First-principles data

orthorhombic Hg2CuAuSi2 in F222, No. 22 by vdW-DF => mean atomic volume 19.6 Å³/atom
tetragonal CoMn3 in P4/mmm, No. 123 by DFT-PBE (remark: doubtful) => mean atomic volume 11.7 Å³/atom
monoclinic NbTaK2O6 in Pm, No. 6, [001] axis strained uniaxially by +3% by DFT-PBEsol => mean atomic volume 12.9 Å³/atom
wurtzite beryllium telluride by DFT-PBEsol => mean atomic volume 22.0 Å³/atom
cubic lead zirconate by DFT (r2SCAN) => mean atomic volume 14.3 Å³/atom; vs observed: PbZrO3 (Pbam): volume = 14.25 Å³/atom (300 K, diffraction)
Ni2CuSn in Ama2, +2.4% biaxial strain in the (001) plane by PET-MAD-S 1.6 (machine-learned potential) => mean atomic volume 13.3 Å³/atom; vs observed: unstrained Ni2CuSn (Fm-3m): volume = 13.05 Å³/atom (diffraction)
SnPbGa2P2As2 in Cm by PET-MAD-S 1.6 (machine-learned potential) => mean atomic volume 21.9 Å³/atom
hexagonal GaInO3 in P63/mmc, No. 194, +1% equibiaxial strain in (0001) by DFT-PBEsol => mean atomic volume 11.7 Å³/atom; vs observed: unstrained GaInO3 (P63/mmc): volume = 11.42 Å³/atom (diffraction)
WZrSTe3 in P3m1 by rVV10 => mean atomic volume 26.3 Å³/atom
tetragonal K2ClBr in P4/mmm, No. 123 by SCAN => mean atomic volume 32.8 Å³/atom
tetragonal Zn2Ni2SbAs in P4mm, No. 99 by optB88-vdW => mean atomic volume 15.4 Å³/atom
triclinic Sn2TiGeO8 in P-1, No. 2 by DFT-PBEsol => mean atomic volume 11.0 Å³/atom
monoclinic Si7Ge4Sn3 in Cm, No. 8, +3.6% equibiaxial strain in (010) by PET-OMat-S (machine-learned potential) => mean atomic volume 25.7 Å³/atom
orthorhombic LiGeNbO5 in Pnma, No. 62 by DFT-PBE => mean atomic volume 12.6 Å³/atom; vs observed: volume = 12.18 Å³/atom (diffraction)
monoclinic ZnCdO2 in Cm, No. 8 by DFT-PBE => mean atomic volume 14.4 Å³/atom
tetragonal Hf2SrBaO6 in P4/mmm, No. 123, [110] axis strained uniaxially by +1% by PET-OMat-S (machine-learned potential) (remark: doubtful: the cells may differ in a second way, such as a distortion that only some of them made, so their differences needn't come from the stated change) => mean atomic volume 14.6 Å³/atom
BC8 carbon by Tersoff (force field) => mean atomic volume 5.4 Å³/atom; vs observed: C (Fd-3m): volume = 5.67 Å³/atom (323 K, diffraction)
tetragonal GaIn2AlAs4 in P-42m, No. 111, [001] axis strained uniaxially by -0.8% by DFT-PBEsol => mean atomic volume 25.3 Å³/atom
α-ditungsten carbide in P-3m1, No. 164, +0.8% equibiaxial strain in (0001) by DFT-PBEsol => mean atomic volume 12.4 Å³/atom
monoclinic Pt4TaS10 in C2/m, No. 12, -3% equibiaxial strain in (100) by PBE+D3(BJ) => mean atomic volume 17.6 Å³/atom
tetragonal In3Au3N2Sb2 in P4mm, No. 99, at 1 GPa by RPBE => mean atomic volume 21.9 Å³/atom
monoclinic Al3InO6 in Cm, No. 8 by PET-OMat-S (machine-learned potential) => mean atomic volume 10.9 Å³/atom
Ta2Nb2CrWN6 in P-6 by DFT-PBE (remark: doubtful) => mean atomic volume 11.0 Å³/atom
tetragonal In3Ag in I4/mmm, No. 139, +2% equibiaxial strain in (001) by DFT-PBEsol => mean atomic volume 22.9 Å³/atom
tetragonal Pb4HgRh in I422, No. 97, [100] axis strained uniaxially by +1.5% by DFT (r2SCAN) => mean atomic volume 25.6 Å³/atom
SiC in Imm2 by DFT-PBEsol => mean atomic volume 11.0 Å³/atom; vs observed: SiC (R3m): volume = 10.33 Å³/atom (diffraction)
rutile titanium dioxide, -1% equibiaxial strain in (001) by DFT-PBEsol => mean atomic volume 10.2 Å³/atom; vs observed: unstrained TiO2 (P42/mnm): volume = 10.38 Å³/atom (diffraction)
monoclinic TiHf2C3 in P2/m, No. 10, -2.4% equibiaxial strain in (001) by DFT-PBEsol => mean atomic volume 11.1 Å³/atom
orthorhombic Ni11PdFe2Mn2 in Amm2, No. 38, +2% equibiaxial strain in (100) by SevenNet-l3i5 (machine-learned potential) => mean atomic volume 11.6 Å³/atom
trigonal MoSi4C5 in P3m1, No. 156, [11-20] axis strained uniaxially by +2.4% by PET-OMAD-S (machine-learned potential) => mean atomic volume 10.9 Å³/atom
trigonal NbBGe2 in P3m1, No. 156 by DFT (r2SCAN) => mean atomic volume 17.2 Å³/atom
rhombohedral Sn2NiCu2Ag3 in R3m, No. 160, at 12 GPa by DFT-PBEsol => mean atomic volume 14.7 Å³/atom